InGaO₃ in #148, biaxially strained by -2% in the (0001) plane / PBE / calculated lowest direct bandgap: 1.761 eV; vs experiment: unstrained InGaO3 (β-Ga2O3 type, C2/m): band gap = 3.3 eV (approximate)
hexagonal pentatitanium trisilicide / PET-MAD-S 1.6 (machine-learned potential) / enthalpy of formation: -0.81 eV atom⁻¹; vs experiment: formation enthalpy = -138.6 kcal/mol (298 K)
carborundum in #44 / Tersoff (force field) (remark: doubtful: it relaxed to a cell whose proportions differ from the given one's by over 8%) / volume per atom: 10.4 Å3/atom; vs experiment: SiC (R3m): volume = 10.33 Å³/atom (diffraction)
SnZrGe₂ in #156 / PBE / volume per atom: 24.4 Å3/atom